| Compound | Symmetry | Case | Method | Remark | Result | experiment |
|---|---|---|---|---|---|---|
| cubic CuGa5Se8 | F-43m | on the lattice of CuAl5Se8 | LDA | - | N(E) within ~0.4 eV of E_F 0.210 states/eV per atom | - |
| orthorhombic MgGePb2N4 | Aem2 | - | optB88-vdW | - | N(E) within ~0.4 eV of E_F 0.285 states/eV per atom; energy per atom referenced to the I-4 atomic arrangement 8.678 meV atom⁻¹ | - |
| orthorhombic Nb2TiVO8 | Pmmm | - | r²SCAN | doubtful: the cells may be in different spin or electronic states, so their differences needn't come from the stated change | N(E) within ~0.4 eV of E_F 0.389 states/eV per atom | - |
| CoNi3Si8 | Pm-3m | - | GGA-PBE | doubtful | N(E) within ~0.4 eV of E_F 0.168 states/eV per atom | - |
| CrVO4-type PVO4 | - | -1.5% biaxial strain in the (001) plane | GGA-PBEsol | - | N(E) within ~0.4 eV of E_F 0.440 states/eV per atom; DOS spin polarization near E_F 99.99 %; max. atomic spin moment m_s 1.870 μB; strain energy per atom 3.653 meV atom⁻¹; average in-plane stress (tensile positive) -3.647 GPa | PVO4 (Cmcm): ordered moment 0.8 μB (for V, at 2 K, by neutron diffraction, on a powder) |
| trigonal NbWAl10 | P312 | -1.5% biaxial strain in the (0001) plane | WC | doubtful | N(E) within ~0.4 eV of E_F 0.303 states/eV per atom | - |
| Hf2TaNi2Si3 | Cm | - | GGA-PBE | - | N(E) within ~0.4 eV of E_F 0.439 states/eV per atom | - |
| trigonal ordered W0.5Mo0.5B2 | P-3m1 | P-3m1 order with 14% unlike pairs | GGA-PBE | - | N(E) within ~0.4 eV of E_F 0.287 states/eV per atom | - |
| trigonal TiTaW2 | P-3m1 | +1% uniaxial strain along [11-20] | GGA-PBE | - | N(E) within ~0.4 eV of E_F 0.997 states/eV per atom | - |
| hexagonal YNi4B | P6/mmm | +1.2% biaxial strain in the (10-10) plane | GGA-PBEsol | - | N(E) within ~0.4 eV of E_F 0.601 states/eV per atom; strain energy per atom 3.282 meV atom⁻¹; average in-plane stress (tensile positive) 3.855 GPa | - |
| hexagonal TiNbVN3 | P-6m2 | P-6m2 order with 14% unlike pairs | WC | - | N(E) within ~0.4 eV of E_F 0.463 states/eV per atom | - |
| trigonal MoReS4 | P-3m1 | at 1 GPa | PBE+D3(BJ) | - | N(E) within ~0.4 eV of E_F 0.441 states/eV per atom | - |
| Mo3ReS8 | P-6m2 | -1.5% uniaxial strain along [1-100] | LDA | - | N(E) within ~0.4 eV of E_F 0.244 states/eV per atom | - |
| spinel HgCr2S4 | - | - | WC | - | N(E) within ~0.4 eV of E_F 0.247 states/eV per atom; DOS spin polarization near E_F 88.24 %; max. atomic spin moment m_s 2.687 μB | ordered moment 2.7 μB (for Cr, give or take 0.1, at 1.5 K, by neutron diffraction, on a powder) |
| Zr4SSe5Te2 | Pm | - | PBE+D3(BJ) | - | N(E) within ~0.4 eV of E_F 0.456 states/eV per atom | - |
| orthorhombic Co2P | - | - | vdW-DF-C09 | doubtful | N(E) within ~0.4 eV of E_F 0.924 states/eV per atom | - |